[PET-MAD-S 1.6 (machine-learned potential)] Pb2GeSn (Pmm2, No. 25): Hill-averaged shear modulus GH = 16.80 GPa, Hill Young's modulus EH = 44.30 GPa, VRH Poisson's ratio = 0.318, polycrystalline P-wave velocity = 2.967 km s⁻¹, transverse elastic wave velocity in the polycrystal = 1.533 km s⁻¹, θD from elastic constants = 155.9 K
[HSE06@PBE] MgCdTe2 (Cm, No. 8): calculated electronic band gap = 2.1 eV
[PBE+D3(BJ)] CdI2-type stannic selenide (remark: without LO-TO splitting): highest-frequency Γ mode without LO–TO splitting = 240 cm-1
[DFT-PBE] Sr2AlSbO6 (Fm-3m, No. 225), under 10 GPa pressure: electron effective mass = 0.32 m_0
[BLYP] VReS4, two-dimensional crystal, biaxial strain ε∥ = -1%: ionization energy = 5.4 eV
[DFT-HSE06] La3ScO6 (Pm, No. 6), at the lattice parameters of La3YO6: calculated Eg^dir = 5.175 eV
[PET-MAD-S 1.6 (machine-learned potential)] lead metastannate (Amm2, No. 38), +2.25% (010) biaxial strain: E_strained − E_unstrained = 10.72 meV/atom, mean biaxial stress (tension positive) = 5.277 GPa
[DFT-PBEsol] HfSn3O8 (Cmmm, No. 65), -1% (001) biaxial strain: calculated electronic band gap = 1.7 eV
[DFT-PBE] Sc3TaO7 (C2221, No. 20), (001) biaxial strain, ε∥ = +2%, ε⊥ = 0: electron effective mass = 1.40 m_0
[DFT (LDA)] rock-salt silver monochloride, +2% (001) biaxial strain: mean atomic volume = 20 Å3/atom; vs experiment: unstrained AgCl (Fm-3m): volume 21.33 Å³/atom (diffraction)
[MACE-MPA-0 (machine-learned potential)] cubic gallium mononitride: empirical Vickers hardness estimate = 14.78 GPa, polycrystalline P-wave velocity = 6.902 km s⁻¹, transverse elastic wave velocity in the polycrystal = 4.055 km s⁻¹, θD from elastic constants = 589.8 K; vs experiment: Knoop hardness 1830 kgf/mm² (zincblende); GaN (P63mc): longitudinal speed of sound 7.8 km/s (from the single-crystal elastic constants), transverse speed of sound 4.444 km/s (single crystal, average of measured single-crystal elastic constants); GaN (wurtzite, P63mc): Debye temperature 636 K (0 K, from elastic constants, derived from measured elastic constants)
[DFT-HSE06] MgZnAsCl, two-dimensional crystal, biaxial strain ε∥ = +1%: calculated Eg^dir = 1.996 eV
[DFT-PBE] ScTiO3 (R-3c, No. 167): calculated electronic band gap = 0.0 eV
[DFT-PBEsol] cubic double perovskite strontium chromium rhenium oxide, -3.6% (111) biaxial strain (remark: doubtful): lattice parameter a = 7.671 Å, mass density = 7.520 g cm⁻³, average nearest-neighbor distance ⟨dNN⟩ = 2.052 Å, min. Sr–1NN distance = 2.647 Å, d_max from Sr to its first coordination shell = 2.798 Å, out-of-plane strain normal to (111) = 3.375 %; vs experiment: unstrained Sr2CrReO6 (Fm-3m): a = 7.815 Å (powder, X-ray diffraction)
[DFT-PBEsol] HfZrTi2Si4 (Pm, No. 6), +3% (010) biaxial strain: lattice parameter a = 5.274 Å, lattice parameter b = 3.610 Å, unit-cell edge length c = 6.868 Å, mass density = 6.067 g cm⁻³, average nearest-neighbor distance ⟨dNN⟩ = 2.534 Å, min. Zr–1NN distance = 2.714 Å
[MS2] 2H-SiGe, +3.6% (0001) biaxial strain: mean atomic volume = 23 Å3/atom
[PET-OMAD-S (machine-learned potential)] Al3As2Sb (P3m1): lowest zone-centre optic mode frequency (negative when imaginary) = 53.35 cm-1
[optB88-vdW] Pb2Cd3ZnSe6 (P4/mmm, No. 123): DOS within ~0.4 eV of EF = 0.204 states/eV per atom
[DFT-r2SCAN] SbBN2 (Amm2, No. 38) (remark: doubtful: it includes the strain energy of another functional's geometry): ΔHf = 0.3 eV per atom
[DFT-PBEsol] NaInI2O6 (Pc, No. 7), at the lattice parameters of NaLiI2O6: average nearest-neighbor distance ⟨dNN⟩ = 1.977 Å, mean distance between the indium site and the 4 closest atoms = 2.119 Å
[DFT-PBEsol] alpha-germanium(II) telluride: calculated Eg^dir = 0.458 eV
[DFT-PBE] γ′-Fe4C, +1.5% uniaxial deformation along [111]: DOS within ~0.2 eV of EF = 1.052 states/eV per atom, spin polarization P close to the Fermi level = -69.02 %, maximum atom-resolved spin moment = 3.029 Bohr magnetons, E_strained − E_unstrained = 0.531 meV/atom, applied uniaxial stress (σ > 0 for tension) = 1.381 GPa
[revTPSS] Li2TaVO6 (R-3) (remark: doubtful): directional harmonic mean hole mass ⟨1/mh*⟩⁻¹ = 1.789 m_0
[PET-OMAD-S (machine-learned potential)] CdGePAs (R3m, No. 160), -2% uniaxial deformation along [0001]: E_strained − E_unstrained = 2.387 meV/atom, applied uniaxial stress (σ > 0 for tension) = -1.563 GPa
[DFT (LDA)] ScNbSe4 (P-6m2, No. 187), -2.4% (0001) biaxial strain: calculated electronic band gap = 0.0 eV
[PET-OMAD-S+D3(BJ) (machine-learned potential)] 2H-stannic sulfide (P-3m1, No. 164), -3.6% uniaxial deformation along [1-100]: E_strained − E_unstrained = 9.512 meV/atom, applied uniaxial stress (σ > 0 for tension) = -4.177 GPa
[DFT-HSE06] HfSe2, sheet: calculated Eg^dir = 2.242 eV
[MACE-MPA-0 (machine-learned potential)] RuIrO4 (P21/c, No. 14), (001) biaxial strain, ε∥ = -4.5%, ε⊥ = 0: E_strained − E_unstrained = 88.21 meV/atom, mean biaxial stress (tension positive) = -34.43 GPa
[r2SCAN+D3(BJ)] VGe2Sb (P3m1), at 2 GPa: lattice parameter a = 3.869 Å, unit-cell edge length c = 20.13 Å, mass density = 6.069 g cm⁻³, average nearest-neighbor distance ⟨dNN⟩ = 2.552 Å, min. Ge–1NN distance = 2.418 Å, d_max from Ge to its first coordination shell = 2.751 Å
[DFT-PBEsol] Al2NP (R3m, No. 160): mean atomic volume = 15 Å3/atom
[GFN1-xTB (tight binding)] Ti4CN3 (R-3m, No. 166), +3% (0001) biaxial strain: mean atomic volume = 10 Å3/atom
[DFT-r2SCAN] LaAuAl3 (I4mm, No. 107) (remark: without LO-TO splitting): highest-frequency Γ mode without LO–TO splitting = 343 cm-1